Calculated properties

Calculations on Mg2Cd5S5Se2 (space group Cm) with r2SCAN yield a length of lattice vector a of 13.80 Å, a lattice constant b of 4.169 Å, a c lattice constant of 12.46 Å and a conventional unit cell angle β of 95.40 deg. Calculations on KCaBrI2 (space group P21/m) with SCAN+rVV10 yield a calculated Eg of 4.36 eV. Calculations on Bi₃SbS₈ (space group Cm) with r²SCAN+D3(BJ) yield a cell volume per atom of 23.9 Å^3/atom. Calculations on WRu2Zn (space group P4/mmm) with r2SCAN yield a length of lattice vector a of 3.072 Å, a c lattice constant of 5.987 Å, a density of 13.27 g/cm^3, a mean nearest-neighbor separation of 2.636 Å and a smallest interatomic separation of 2.635 Å. Calculations on a neutral molybdenum vacancy (site 3 of 3) in TaMo₃Se₇Te (space group P3m1) (36-atom cell) with r²SCAN+rVV10 yield an average outward displacement of the defect's nearest neighbors of 0.073 Å and a displacement d_max of the most displaced host atom of 0.184 Å. With PBEsol+DMFT, we obtain for Zn₃MoN₄ (space group Pmn2₁) a largest long-lived d-shell local moment in the paramagnetic state of 0.000 μ_B and a highest instantaneous on-site magnetic moment of the d electrons of 1.652 μ_B. With HSE06, we obtain for the (100) surface of Ca5Ag (space group C2/m) (12.1 Å film) a calculated Eg of 0.00 eV. With PBEsol+SOC, we obtain for KCeSe₄ (space group P4/nbm) (remark: doubtful: the run may have ended in a false, metastable or unconverged electronic or spin state) a maximum atom-resolved spin moment of 0.679 μ_B and a largest orbital moment magnitude on any atom of 0.669 μ_B. Calculations on Li₂SrAsH (space group Cmcm) with HISS yield a calculated minimum direct band gap of 2.418 eV and a hole eff. mass (directional harmonic avg.) of 0.397 mₑ. With vdW-DF-cx, we obtain for a neutral gold vacancy (next to 1 Ag and 6 Ba) in Ba₆PdAu₂Ag (space group R3) (30-atom cell, from the pure elements) (remark: doubtful: it includes the strain energy of another functional's geometry) a formation energy of 1.41 eV. Calculations on a (0001) film of CoCu4 (about 10 Å thick ({111} on the underlying cubic axes), with Fe for the outermost Cu) with r2SCAN yield a net magnetic moment μ of 1.52 μ_B/atom. Calculations on carbon replacing boron in Mg₂TiIr₅B₂ (space group P4/mbm) (1 in 8) with PBEsol yield a mean density of states in a window of roughly ±0.4 eV centred on EF of 0.207 states/eV per atom. Calculations on Pt₅In (100) (space group C2/m) (9.2 Å film) with HSEsol yield a calculated Eg of 0.00 eV. With r2SCAN, we obtain for the (100) surface of Mg4NiO5 (space group C2/m) (17.1 Å film) a maximum atom-resolved spin moment of 1.664 μ_B. Calculations on Al substituting for Ge in beta-MoGe2 (space group I4/mmm) (1 in 18) with HSE06 yield a mean density of states in a window of roughly ±0.4 eV centred on EF of 0.200 states/eV per atom. With optB88-vdW, we obtain for the (100) surface of K2CdCl4 (space group C2/m) (5.7 Å film) (remark: doubtful: it includes the strain energy of another functional's geometry) a surface energy σ of 0.34 J/m². With vdW-DF3-opt2, we obtain for tungsten replacing tantalum in Ti₇TaC₄ (space group R3m) (1 in 4) a mean density of states in a window of roughly ±0.4 eV centred on EF of 0.605 states/eV per atom. With HSE06, we obtain for a neutral arsenic-on-aluminum antisite defect (site 2 of 7) in Al₇P₄As₃ (space group Cm) (42-atom cell) a calculated largest Eg near the Fermi energy of 0.893 eV and a calculated E_LUMO − E_HOMO of 0.765 eV. With MN12-SX, we obtain for indium replacing gallium in ZnGa₂SiAs₄ (space group I4̄2m) (1 in 10) a calculated largest Eg near the Fermi energy of 1.541 eV and a calculated E_LUMO − E_HOMO of 1.541 eV. Calculations on a neutral arsenic vacancy (site 7 of 8) in ordered In₀.₆₂₅Al₀.₃₇₅As (space group Cm) (32-atom cell, from the pure elements) with PBEsol yield a formation energy of 2.43 eV. Calculations on Mg₃Bi₂ (0001) (space group R3̄c) (11.5 Å film) with HSE06 (remark: doubtful: it includes the strain energy of another functional's geometry) yield a surface energy σ of 0.34 J/m². Calculations on Nb₂MoS₅Se (space group Cm) with HSE06+D3(BJ) yield a calculated Eg of 0.00 eV. Calculations on a neutral aluminum vacancy (site 3 of 3) in GaAlO₃ (space group Cm) (30-atom cell) with HSE06 yield a calculated largest Eg near the Fermi energy of 2.660 eV, a calculated E_LUMO − E_HOMO of 1.260 eV, a net spin magnetisation per cell of 3 μ_B and a maximum atom-resolved spin moment of 0.714 μ_B. Measurements on GaAlO3 (alloy, R-3c) find a band gap of 6.45 eV (film, XPS energy-loss onset). With evGW@r²SCAN, we obtain for cubic Y₂O₃ a calculated largest Eg near the Fermi energy of 6.009 eV and a calculated E_LUMO − E_HOMO of 6.009 eV. As measured, it has a band gap of 5.6 eV (approximate).